2H epsilon-GaSe: theory against experiment

C11
- expt.: 103 GPa (295 K, ultrasound)
- expt.: 105 GPa (Brillouin scattering by Chiang et al.)
- calculated, r2SCAN+rVV10: 104 GPa
- calculated, LDA: 102.5 GPa
- calculated, PET-OMAD-S+D3(BJ) (machine-learned potential): 97.23 GPa
- calculated, PBE+D3(BJ): 92.43 GPa
- calculated, r2SCAN+rVV10 and r2SCAN: 104 GPa
- calculated, PET-MAD-S 1.6+D3(BJ) (machine-learned potential): 100.1 GPa